BaSrZr₂O₆ (Imm2), +2.4% strain applied along the [001] axis by DFT (PBE) => volume 15 Å³/atom
cubic perovskite TaAgO₃ by WC => volume 12 Å³/atom; vs experimental value: TaAgO3 (R3c): volume = 12.10 Å³/atom (diffraction)
Cs₂LiAlI₆ (P4/mmm) by DFT (PBEsol) => volume 38 Å³/atom
rock-salt SnSe (Fm-3m) by DFT (PBEsol) => volume 26 Å³/atom; vs experimental value: volume = 27.27 Å³/atom (diffraction)
Ir₂B₃ (C2/m), +1.5% strain applied along the [001] axis by PET-OMAD-S (machine-learned potential) => volume 10 Å³/atom
YNi₂Si₂ (I4/mmm) by DFT (PBEsol) => volume 15 Å³/atom; vs experimental value: volume = 14.97 Å³/atom (diffraction)
antifluorite rubidium selenide, (110) plane strained biaxially by +1.6% by r2SCAN+D3(BJ)-ATM => volume 43 Å³/atom; vs experimental value: unstrained Rb2Se (Fm-3m): volume = 42.97 Å³/atom (diffraction)
LaIrGe₃ (I4mm), at a pressure of 4 GPa by DFT (LDA) => volume 19 Å³/atom
CoO (cobalt(II) oxide) (P4₂/mmc) by DFT (LDA) => volume 9 Å³/atom; vs experimental value: CoO (Fm-3m): volume = 9.65 Å³/atom (diffraction)
ZrTi₂VSi₄ (Pmmm) by DFT (r2SCAN) => volume 15 Å³/atom
VAsO₅ (vanadyl arsenate) (P1̄), (001) plane strained biaxially by +1% by PBE+D3(BJ) => volume 15 Å³/atom; vs experimental value: unstrained VAsO5 (P21/c): volume = 11.92 Å³/atom (298 K, diffraction)
TlGa₂P₃ (I4̄m2) by DFT (PBE) => volume 23 Å³/atom
Pt (platinum) by DFT (PBE) => volume 16 Å³/atom; vs experimental value: volume = 15.08 Å³/atom (diffraction)
TiNiSi₄ (Amm2) by DFT (LDA) => volume 13 Å³/atom
Hf₂Zr₃Se₁₀ (R3̄m) by DFT (r2SCAN) => volume 22 Å³/atom
InAl₃O₆ (R3), (0001) plane strained biaxially by +2% by DFT (PBEsol) => volume 10 Å³/atom